crystal; space group; case; theory; remark; highest Γ-point phonon frequency [cm-1]; measured
tetragonal ScZrTaO6 (scandium zirconium tantalum oxide); P42nm; +2.4% isotropic strain within the (001) plane; DFT-PBEsol; without LO-TO splitting; 781; -
Heusler Co2MnSb; Fm-3m; at 6 gigapascals; DFT-PBEsol; without LO-TO splitting; 255; -
rhombohedral RbGeP; R3m; -; PET-OMat-S (machine-learned potential); without LO-TO splitting; 329; -
rhombohedral CdSb2PbO6; R3; -; DFT (r2SCAN); without LO-TO splitting; 676; -
tetragonal Y2NBi; P4/nmm; -; hybrid DFT (HSE06); without LO-TO splitting; 509; -
monoclinic CsI2 (cesium iodide); C2/m; +1% isotropic strain within the (100) plane; DFT (r2SCAN); without LO-TO splitting; 155; -
MgCdTe2; R3m; -; DFT-PBEsol; without LO-TO splitting; 249; -
monoclinic NaLiCdO2 (sodium lithium cadmium oxide); C2/m; +0.75% isotropic strain within the (001) plane; MACE-MPA-0 (machine-learned potential); without LO-TO splitting; 516; -
trigonal Ti3VGa2N2 (titanium vanadium gallium nitride); P3m1; -; MACE-MPA-0 (machine-learned potential); without LO-TO splitting; 538; -
orthorhombic Rb3AuI4 (rubidium gold iodide); Cmmm; -; DFT-PBEsol; without LO-TO splitting; 185; -
tetragonal Rb2NaAuO (rubidium sodium gold oxide); P4/mmm; -; SevenNet-l3i5+D3(BJ) (machine-learned potential); without LO-TO splitting; 413; -
ZnHgSe2; P3m1; on the lattice of CdHgSe2; DFT-PBEsol; without LO-TO splitting; 189; -
orthorhombic Pd4Ga intermetallic; Cmmm; -; DFT (r2SCAN); without LO-TO splitting; 237; -
TiIr; Cmmm; +1.5% biaxial strain in the (001) plane, other dimensions held; MACE-MPA-0 (machine-learned potential); without LO-TO splitting; 260; -
orthorhombic Ni2CuAl3 intermetallic; Cmmm; at 5 gigapascals; PET-OMat-S (machine-learned potential); without LO-TO splitting; 351; -
cubic mercuric telluride; F-43m; [111] axis strained uniaxially by +2%; SG4; without LO-TO splitting; 108; HgTe (zinc blende, F-43m): highest zone-centre phonon 116 cm⁻¹ (film, 1.5 K, resonant Raman scattering)
rhombohedral Lu2NO; R-3m; -; DFT-PBEsol; without LO-TO splitting; 496; -
tetragonal RuTi2 intermetallic; I4/mmm; -; PET-OMAD-S (machine-learned potential); without LO-TO splitting; 342; -
rhombohedral ordered HgS0.375Se0.625; R3m; -; PET-OMat-S+D3(BJ) (machine-learned potential); without LO-TO splitting; 262; -
tetragonal Fe2Pd3Zn intermetallic; P4/mmm; -; hybrid DFT (HSE06); without LO-TO splitting; 225; -
orthorhombic selenium(IV) oxide; Pmc21; [010] axis strained uniaxially by +2%; PET-OMAD-S+D3(BJ) (machine-learned potential); without LO-TO splitting; 887; -
Cu3Au-type Ni3Sn; -; -; hybrid DFT (HSE06); without LO-TO splitting; 257; -
AgCu3O2; P2; on the lattice of InCu3O2; DFT-PBEsol; without LO-TO splitting; 607; -
rhombohedral ordered In0.2Ga0.8As; R3m; -; DFT-PBEsol; without LO-TO splitting; 268; -
monoclinic Zn2HgSe2Te; Cm; sheared by +1.5% between the [100] and [010] axes; PET-MAD-S 1.6 (machine-learned potential); without LO-TO splitting; 211; -
NbRuNiAl; I-4m2; at 6 GPa; DFT-PBEsol; without LO-TO splitting; 356; -
monoclinic ordered Cd0.6Zn0.4Se0.6S0.2Te0.2; Cm; +2% uniaxial deformation along [010], cell otherwise fixed; hybrid DFT (HSE06); without LO-TO splitting; 289; -
hexagonal Co4PtNi intermetallic; P6/mmm; -; DFT (r2SCAN); without LO-TO splitting; 292; -
orthorhombic stannous oxide; Pmn21; sheared by +2.4% between the [100] and [001] axes; rVV10; without LO-TO splitting; 460; -
tetragonal AgGaSiSe4; I-4; -; PET-MAD-S 1.6 (machine-learned potential); without LO-TO splitting; 401; -
tetragonal CaZr2Pt3 intermetallic; P4/mmm; -; MACE-MPA-0 (machine-learned potential); without LO-TO splitting; 183; -
rhombohedral Cs2RbGaF6 (cesium rubidium gallium fluoride); R-3; -; SevenNet-0 (machine-learned potential); without LO-TO splitting; 482; -